crystal & space group & system & method & remark & result & experimental value \\
\hline
ZrNbGaC & P-6m2, No. 187 & P-6m2 configuration, 0% heteroatomic pairs & SG4 & doubtful: it includes the strain energy of another functional's geometry & formation energy -0.70 eV/atom & - \\
MoN (molybdenum mononitride) & Pnma, No. 62 & -1.6% [001] uniaxial strain & r2SCAN meta-GGA & - & theoretical band gap 0.00 eV & unstrained MoN (P63mc): band gap 0 eV (a metal, no gap) \\
La3Al15Si5O37 & Cc, No. 9 & - & r2SCAN meta-GGA & doubtful: the cell isn't fully relaxed & theoretical smallest direct gap 4.699 eV & - \\
NaPdAu3C6N6 & P312, No. 149 & under 16 GPa pressure & GGA-PBEsol & - & volume 12.4 Å³/atom & - \\
1T-tantalum disulfide & P-3m1, No. 164 & - & r²SCAN+D3(BJ) & - & volume 19.3 Å³/atom & TaS2 (Fmm2): volume 35.06 Å³/atom (diffraction) \\
Fe3CoPtNi7 & Pmmm, No. 47 & biaxial ε∥ = -1%, (001) plane & GGA-PBEsol & - & lattice constant a 3.494 Å; lattice constant b 3.537 Å; lattice constant c 10.66 Å; density 10.50 g/cm³; mean distance to the nearest neighbour 2.464 Å; shortest distance from Fe to its first shell of neighbours 2.456 Å & - \\
Pd7Pb & Fm-3m, No. 225 & under 2 GPa pressure & GGA-PBEsol & - & density of states within about 0.2 eV of the Fermi level 1.252 states/eV per atom & - \\
C8H9NSe & P-1, No. 2 & biaxial ε∥ = -0.75%, (001) plane & PET-OMat-S+D3(BJ) (machine-learned potential) & - & energy relative to the unstrained cell 0.074 meV/atom; mean in-plane stress, positive in tension -0.161 GPa & - \\